trigonal HgMn₃Se₃Te in P3m1, spins ferromagnetic | DFT-HSE06 | maximum spin magnetic moment on a single atom: 4.558 μ_B
hexagonal Zr₂FeIn₃ in P6₃/mmc | DFT-r2SCAN (remark: not the ground state; doubtful) | maximum spin magnetic moment on a single atom: 2.943 μ_B
cubic SrNiYTaO₆ in F-43m | B3LYP | maximum spin magnetic moment on a single atom: 1.639 μ_B
AuCu3-type PuAl₃, +4.5% biaxial strain in the (001) plane | rVV10 (remark: doubtful: the result may have an error that comes from the set-up or the analysis) | maximum spin magnetic moment on a single atom: 4.925 μ_B
LaFeO3 in R-3c, spins parallel | DFT-HSE06 | maximum spin magnetic moment on a single atom: 3.986 μ_B [experiment: LaFeO3 (Pnma): ordered moment = 4 μB (for Fe, 290 K, neutron powder diffraction)]
rhombohedral CdCr₂GeO₆ in R3 | PBEsol+SOC | maximum spin magnetic moment on a single atom: 2.836 μ_B | maximum on-site orbital magnetic moment (absolute value): 0.033 μ_B
Li3UO4 in I4/mmm | DFT-HSE06 | maximum spin magnetic moment on a single atom: 0.817 μ_B
cubic Sr₂LuFeO₆ in Fm-3m, +1% biaxial strain in the (001) plane | DFT-HSE06 (remark: not the ground state) | maximum spin magnetic moment on a single atom: 2.859 μ_B
triclinic C₁₀H₁₀FeN₄O₁₀ in P-1 | DFT-r2SCAN | maximum spin magnetic moment on a single atom: 3.566 μ_B
triclinic FeSeSN₃Cl₂ in P-1 | r2SCAN+rVV10 | maximum spin magnetic moment on a single atom: 2.910 μ_B
ErLa2O4Cl in P4/mmm | DFT-PBEsol (remark: not the ground state) | maximum spin magnetic moment on a single atom: 2.842 μ_B
rhombohedral FeTlO₃ in R-3 | DFT-PBEsol (remark: doubtful: it relaxed to a cell whose proportions differ from the given one's by over 8%) | maximum spin magnetic moment on a single atom: 1.916 μ_B
tetragonal NaMoIn₂F₆ in I4/mmm | TPSSh | maximum spin magnetic moment on a single atom: 2.534 μ_B
rhombohedral CaFeBi₂O₆ in R3 | DFT-r2SCAN | maximum spin magnetic moment on a single atom: 1.697 μ_B
Cs2KVF7 in P4/mbm | PBE+U | maximum spin magnetic moment on a single atom: 0.980 μ_B
triclinic CuAs₂O₆ in P-1, on the lattice of CuV2O6 | LC-ωPBE | maximum spin magnetic moment on a single atom: 0.775 μ_B
calcite-type nickel carbonate, +1% uniaxial strain along [1-100] | DFT-PBEsol (remark: not the ground state) | maximum spin magnetic moment on a single atom: 1.592 μ_B | strain-induced change in total energy: 0.583 meV per atom | uniaxial stress σ (positive in tension): 2.357 GPa [experiment: NiCO3 (R-3c): ordered moment = 1.9 μB (for Ni, at 4.5 K, by neutron diffraction, on a powder)]
rhombohedral CsGdS₂ in R-3m | DFT-HSE06 | maximum spin magnetic moment on a single atom: 6.992 μ_B
cubic Ca₃CoO in Pm-3m, spins parallel | HISS | maximum spin magnetic moment on a single atom: 1.920 μ_B
Ba2UMnS6 in Fm-3m, +1.5% uniaxial strain along [110] | HISS | maximum spin magnetic moment on a single atom: 4.148 μ_B
tetragonal RuPt₆Ni in P4/mmm, on the lattice of RuIr6Ni | DFT-PBEsol (remark: doubtful) | maximum spin magnetic moment on a single atom: 0.354 μ_B
trigonal Ba₃HfTiMnO₉ in P3m1 | DFT-r2SCAN | maximum spin magnetic moment on a single atom: 2.803 μ_B
trigonal KLuFeCl₆ in P312 | DFT-r2SCAN | maximum spin magnetic moment on a single atom: 3.610 μ_B
tetragonal Fe₇Rh₃PdNi₃ in P4mm, on the lattice of Fe7Co3PdNi3 | HISS (remark: doubtful: the run may have ended in a false, metastable or unconverged electronic or spin state) | maximum spin magnetic moment on a single atom: 3.425 μ_B